We ran r2SCAN meta-GGA on HfTa2Zr3N6 (space group P-6m2) and found that its calculated band gap is 0.00 eV.

We ran PET-OMat-S (machine-learned potential) on Mg2ScCu (space group P4mm) and found that its formation energy is -0.11 eV/atom.

When AlBN2 (space group Pmc2_1, orthorhombic) (-3.6% (100) biaxial strain) is calculated with r2SCAN meta-GGA, the lattice constant a is 2.886 Å, the lattice constant b is 4.823 Å, the lattice constant c is 4.390 Å, the density is 3.576 g/cm³, the mean distance to the nearest neighbour is 1.631 Å and the shortest distance from B to its first shell of neighbours is 1.516 Å.

We ran r2SCAN meta-GGA on LiNbO3-type lithium tantalate (-0.8% (10-10) biaxial strain) and found that its energy relative to the unstrained cell is 1.307 meV/atom and its mean in-plane stress, positive in tension is -2.513 GPa.

When MgCd2ZnSO3 (space group Pm) (-0.8% uniaxial strain along [010]) is calculated with HSE12s, the lowest optical phonon at the zone centre (negative if imaginary) is 67.74 cm⁻¹.

When RbMgAgTe2 (space group I-4m2, tetragonal) is calculated with DFT (PBEsol) (remark: doubtful: two programs disagree under PBEsol), the hole mass (harmonic mean over directions) is 0.881 m_e.

We ran r2SCAN meta-GGA on MgBeAsH (space group P3m1) and found that its density is 3.490 g/cm³, its mean distance to the nearest neighbour is 1.829 Å, its lattice constant a is 3.695 Å, its lattice constant c is 4.396 Å and its mean distance from the As site to its 3 nearest neighbours is 2.230 Å.

When Pd2AgAu (space group P2/m, monoclinic) is calculated with DFT (PBEsol), the density of states within about 0.4 eV of the Fermi level is 0.666 states/eV per atom, the highest zone-centre vibration of the computed cell is 209.7 cm⁻¹ and the energy of mixing from PdAg and PdAu in the R-3m structure is -14.89 meV/atom.

We ran r2SCAN meta-GGA on Fe3Ni3Ga2 (space group Fmmm) and found that its formation energy is -0.17 eV/atom.

We ran rVV10+SOC on Ca2MnTeO6 (space group Fm-3m) (remark: not the ground state) and found that its magnetic moment is 0.50 μB/atom.

We ran r2SCAN meta-GGA on Cs2Rb2AuBr3 (space group Cmmm, orthorhombic) and found that its volume is 45.4 Å³/atom.

We ran MACE-MPA-0 (machine-learned potential) on Mg3IrGa3Ge2 (space group P-62m, hexagonal) and found that its elastic constant C44 is 32.08 GPa, its Poisson's ratio (Hill average) is 0.350, its longitudinal speed of sound in a polycrystal is 3.975 km/s, its transverse speed of sound in a polycrystal is 1.911 km/s and its elastic Debye temperature is 243.5 K.

When K2AgSb (space group Cmcm, orthorhombic) (ε_[100] = -0.75%, uniaxial) is calculated with r2SCAN+SOC, the energy relative to the unstrained cell is 0.231 meV/atom and the uniaxial stress, positive in tension is -0.289 GPa.

We ran rev-vdW-DF2 on Ba2InGa3 (space group Cm) (remark: doubtful: it includes the strain energy of another functional's geometry) and found that its formation energy is -0.51 eV/atom.

We ran HSE06 hybrid DFT on SrCd2PtPb (space group I4mm) and found that its formation energy is -0.46 eV/atom.

When InAl3Sb4 (space group I-42m) (+2% biaxial strain in the (100) plane) is calculated with DFT (PBEsol) (remark: doubtful), the mean electronic relative permittivity is 13.45 and the long-wavelength refractive index (mean over directions) is 3.668.

When Ga2TaSbO8 (space group Cmmm, orthorhombic) is calculated with SevenNet-l3i5 (machine-learned potential), the shear modulus (Hill average) is 89.07 GPa, the Young's modulus (Hill average) is 229.0 GPa, the Poisson's ratio (Hill average) is 0.286, the longitudinal speed of sound in a polycrystal is 6.518 km/s, the transverse speed of sound in a polycrystal is 3.570 km/s and the elastic Debye temperature is 528.2 K.

When K2NaTaO8 (space group I-42m) is calculated with MACE-MPA-0+D3(BJ) (machine-learned potential) (remark: doubtful: it relaxed to a cell whose proportions differ from the given one's by over 8%; without LO-TO splitting), the highest zone-center phonon is 863 cm-1.

We ran HSE06 hybrid DFT on Ag2ScBO4 (space group I-4, tetragonal) (constrained to the Ag2AlBO4 lattice) and found that its calculated smallest direct gap is 2.899 eV.

We ran r2SCAN meta-GGA on Zr4C3O (space group Cmmm, orthorhombic) and found that its electron-phonon coupling constant λ is 0.396 and its electrons' mean free path at 300 K is 9.224 nm.

When MoPAs (space group Cmc2_1, orthorhombic) (-2.25% (001) biaxial strain) is calculated with MACE-MPA-0 (machine-learned potential), the volume is 15.1 Å³/atom.

When AgCuAsO4 (space group I-4, tetragonal) is calculated with PBEsol+U, the calculated band gap is 0.62 eV.

When ZnAs2 (zinc diarsenide) (space group P-3m1, trigonal) is calculated with LDA+SOC (remark: doubtful: it includes the strain energy of another functional's geometry), the formation energy is 0.09 eV/atom. Experimentally, ZnAs2 (P21/c) has a formation enthalpy of -73.61 kJ/mol (emf of a molten-salt cell).

We ran DFT (PBEsol) on NaRbBi2Te4 (space group C2) (remark: doubtful) and found that its mean electronic relative permittivity is 11.81 and its long-wavelength refractive index (mean over directions) is 3.436.